## TiPtSi (space group F4̄3m, no. 216), +3% (110) biaxial strain
PET-MAD-S 1.6 (machine-learned potential) results
strain energy: 26.84 meV per atom
mean in-plane stress (negative in compression): 7.919 GPa

## RbMgBi (space group P4/nmm), -1.5% biaxial strain in the (110) plane
HSE results
calculated electronic band gap: 0.94 eV

## HfTaNbC₂ (space group Imm2, no. 44)
MACE-MPA-0 (machine-learned potential) results
frequency of the lowest Γ-point optical mode (negative values denote imaginary frequencies): 109.2 cm-1

## TiAuGa₂ (space group P4/mmm, no. 123)
BLYP results
DOS near EF (about ±0.2 eV): 0.529 states/eV per atom
mean carrier speed at the Fermi energy: 4.375 10⁵ m/s

## Nb₅Hf (space group C2/m, no. 12), constrained to the Nb₅V lattice
PET-OMAD-S (machine-learned potential) results
remark: without LO-TO splitting
top zone-centre optical mode: 202 cm-1

## MgBeZnTe₃ (space group P3m1, no. 156)
r²SCAN results
frequency of the lowest Γ-point optical mode (negative values denote imaginary frequencies): 37.86 cm-1
average lattice thermal conductivity at room temperature: 12.13 W m⁻¹ K⁻¹
lattice thermal conductivity perpendicular to the c axis at room temperature: 13.37 W m⁻¹ K⁻¹
lattice thermal conductivity parallel to c (300 K): 9.644 W m⁻¹ K⁻¹
average κL at room temperature (isotopically pure): 12.82 W m⁻¹ K⁻¹

## WZ GaAs, (112̄0) biaxial strain, ε∥ = -1.5%, ε⊥ = 0
HSE results
calculated minimum direct energy gap: 1.433 eV
experimental value: unstrained GaAs (F-43m): band gap = 1.43 eV (bulk)

## HfSiO₄ (space group I4₁/amd, no. 141)
HSE results
lattice parameter along the a axis: 6.591 Å
unit-cell edge length c: 5.959 Å
theoretical density: 6.941 g/cc
nearest-neighbor distance averaged over all atoms: 1.705 Å
minimum first-shell distance around O: 1.622 Å
longest O–X distance (X = first-shell neighbor): 1.622 Å
experimental value: a = 6.572, c = 5.963 Å (hafnon (zircon type), synthetic), density = 6.97 g/cm³ (hafnon (zircon type))

## 3R-MoS₂, P = 1 GPa
optPBE-vdW results
calculated minimum direct energy gap: 1.668 eV

## RbPN₂ (space group I4/mcm, no. 140)
GGA-PBEsol results
K0: 20 GPa

## CaF2-type PtAl₂
r2SCAN+rVV10 results
formation energy: -0.95 eV/atom
experimental value: formation enthalpy = -252 kJ/mol (quoted from the de Boer and Pretorius compilations)

## Sc₂MoO₆ (space group I4̄2m, no. 121)
vdW-DF-cx results
remark: doubtful: it includes the strain energy of another functional's geometry
formation energy: -3.12 eV/atom

## Cs₂Li₂SnO₄ (space group C2/m, no. 12)
r²SCAN results
avg. NN distance at the Cs site (18 neighbors): 3.322 Å

## GaAl3N2P2 (space group P3m1)
r²SCAN results
mean atomic volume: 15.3 Å3/atom

## W₂RuCuAl₈ (space group P312, no. 149)
MACE-MPA-0 (machine-learned potential) results
remark: without LO-TO splitting
top zone-centre optical mode: 320 cm-1

## Sr4CuAu (space group P4/mmm)
GGA-PBEsol results
product of resistivity and electron mean free path in the ab plane: 19.79 10⁻¹⁶ Ω m²
Poisson's ratio (Hill): 0.398